Simulation summary

| compound | space group | system | measured | method | remark | result |
|---|---|---|---|---|---|---|
| SiZr3 | P42/n, #86 | at 600 K | - | r²SCAN | metallic, and in good metals electrons carry most of the heat; the lattice part leaves out scattering by electrons, so may be too high | intragranular κ_lat along the a axis (grain size 100 nm) 1.9 W m-1 K-1; b-axis lattice thermal conductivity of a single 100 nm grain 1.9 W m-1 K-1; lattice contribution to the thermal conductivity along c within one grain of size 100 nm 2.4 W m-1 K-1 |
| Ba3P14 | P21/c, #14 | conduction electrons | - | r2SCAN with spin–orbit coupling | - | thermoelectric power (TEP) at 600 K with doping of 1e+18 per cubic centimetre -684 uV/K; thermoelectric power (TEP) at 600 K with doping of 1e+19 per cubic centimetre -487 uV/K; thermoelectric power (TEP) at 600 K with doping of 1e+20 per cubic centimetre -293 uV/K; thermoelectric power (TEP) at 600 K with doping of 1e+21 per cubic centimetre -116 uV/K |
| Cd3STe2 | P3m1, #156 | - | - | r2SCAN+rVV10 | without LO-TO splitting | maximum zone-center phonon frequency (no LO-TO splitting) 267 cm⁻¹ |
| zinc-blende GeSi | F-43m, #216 | - | - | r²SCAN | - | per-axis rms displacement of Ge atoms from equilibrium at 298 K 0.077 Å; per-axis rms displacement of Si atoms from equilibrium at 298 K 0.078 Å |
| CLu3Sn | Pm-3m, #221 | - | - | r²SCAN | - | maximum phonon energy 68 meV |
| silver hexachlororhenate (Ag2ReCl6) | R-3, #148 | - | - | r2SCAN+rVV10 | - | ΔHf -0.8 eV/atom |
| beryllium oxide (BeO) | P63/m, #176 | at 600 K | - | r²SCAN | - | κ_lat (a axis) 21 W m-1 K-1; phonon thermal conductivity along b 21 W m-1 K-1; κ_lat (c axis) 51 W m-1 K-1 |
| Cu3Se2Te2V | Cmm2, #35 | at 600 K | - | r²SCAN | - | intragranular κ_lat along the a axis (grain size 100 nm) 1.9 W m-1 K-1; b-axis lattice thermal conductivity of a single 100 nm grain 1.8 W m-1 K-1; lattice contribution to the thermal conductivity along c within one grain of size 100 nm 1.6 W m-1 K-1 |
| Cs2GeLi2O4 | P-1, #2 | - | - | r²SCAN | without LO-TO splitting | maximum zone-center phonon frequency (no LO-TO splitting) 756 cm⁻¹ |
| L-antimony(III) oxyfluoride | - | conduction electrons | - | r2SCAN with spin–orbit coupling | - | highest power factor normalised by the relaxation time at room temperature 8.1 ×10¹⁰ W/(m K² s); highest power factor normalised by the relaxation time at 600 K 27 ×10¹⁰ W/(m K² s); highest power factor normalised by the relaxation time at 900 K 50 ×10¹⁰ W/(m K² s) |
| Cr2InO6V | R3, #146 | - | - | r2SCAN+U | - | root mean square atomic displacement (O, ∥ c, 298 K) 0.071 Å; rms displacement of O perpendicular to c at 298 K 0.067 Å |
| AuI | P42/ncm | electrons | - | r2SCAN with spin–orbit coupling | - | thermoelectric power (TEP) at 900 K with doping of 1e+18 per cubic centimetre -730 uV/K; thermoelectric power (TEP) at 900 K with doping of 1e+19 per cubic centimetre -532 uV/K; thermoelectric power (TEP) at 900 K with doping of 1e+20 per cubic centimetre -336 uV/K; thermoelectric power (TEP) at 900 K with doping of 1e+21 per cubic centimetre -154 uV/K |
| Bi2MnO8Ru | Cmmm, #65 | at 600 K | - | r2SCAN+U | - | force from third-order IFCs as % of that from second-order IFCs at classical thermal displacements 23; percentage share of four-phonon interactions in the scattering of heat-conducting phonons 10; tunnelling contribution as a percentage of thermal conductivity 14 |
| Sm2Tc2O7 | Fd-3m | - | - | r²SCAN | - | phonon cut-off frequency ν_max 737 cm⁻¹; arithmetic mean of the phonon frequencies 340 cm⁻¹; Debye temperature from the mean phonon frequency 653 K; largest phonon band gap 45 cm⁻¹; energy of zero-point lattice vibrations 63.3 meV/atom; constant-volume specific heat (Cv, 298 K) 0.352 J/g·K |
| beta-Sr2SiO4 | P21/c | - | refractive index 1.727 (at 656 nm, middle principal value, dispersion immersion method) | r²SCAN | - | electronic dielectric constant 3.07; ionic permittivity 9.26; refraction index 1.75; refractive index anisotropy (Δn) 0.028; sub-bandgap reflectance 0.075; electronic polarizability 9.54 Å³ per formula unit |
| B2Ir2Sr | Fddd, #70 | conduction electrons | - | HSE06 with spin–orbit coupling | - | highest power factor normalised by the relaxation time at 600 K 0.018 ×10¹⁰ W/(m K² s); highest power factor normalised by the relaxation time at 900 K 0.073 ×10¹⁰ W/(m K² s) |
| Ba2F6Zn | Cmce, #64 | conduction electrons | - | r2SCAN with spin–orbit coupling | - | thermoelectric power (TEP) at room temperature with doping of 1e+18 per cubic centimetre -430 uV/K; thermoelectric power (TEP) at room temperature with doping of 1e+19 per cubic centimetre -238 uV/K; thermoelectric power (TEP) at room temperature with doping of 1e+20 per cubic centimetre -83 uV/K; thermoelectric power (TEP) at room temperature with doping of 1e+21 per cubic centimetre -20 uV/K |
| P2Se6Sr2 | P21/c, #14 | at 300 K | - | r2SCAN+rVV10 | - | frequency ω at which the normalized cumulative κL of 100 nm grains reaches 50% 35 cm⁻¹; frequency ω at which the normalized cumulative κL of 100 nm grains reaches 90% 98 cm⁻¹ |
| ErO2Rb | R-3m, #166 | - | - | r²SCAN | - | per-axis rms displacement of Rb atoms from equilibrium at 298 K 0.103 Å; per-axis rms displacement of Er atoms from equilibrium at 298 K 0.065 Å; per-axis rms displacement of O atoms from equilibrium at 298 K 0.079 Å |
| magnesium carbonate (MgCO3) | P321, #150 | - | MgCO3 (R-3c): highest zone-centre phonon 1446 cm⁻¹ (single crystal, Raman) | r²SCAN | without LO-TO splitting | maximum zone-center phonon frequency (no LO-TO splitting) 1466 cm⁻¹ |
| AlHO4Si | P21/c, #14 | at 600 K | - | r²SCAN | - | Λ_median of heat-carrying phonons 9.5 nm; median vg (heat carriers) 5.4 km s⁻¹; median heat-carrier lifetime 1.5 ps |
| HoSeF | Pnma | at 300 K | - | r²SCAN | - | force from third-order IFCs as % of that from second-order IFCs at classical thermal displacements 18; percentage share of four-phonon interactions in the scattering of heat-conducting phonons 14; tunnelling contribution as a percentage of thermal conductivity 4 |
| Ga5O14SnY3 | P321, #150 | - | - | r²SCAN | - | powder SHG coefficient 1.62 pm/V; d_max for E(2ω) ∥ E(ω) 2.34 pm/V; Miller's delta 0.079 pm/V |
| O9Sr2V3 | P21/c, #14 | - | - | r2SCAN+U | has imaginary modes | lowest phonon frequency ω_min (imaginary shown as negative) -19 cm⁻¹; phonon cut-off frequency ν_max 978 cm⁻¹ |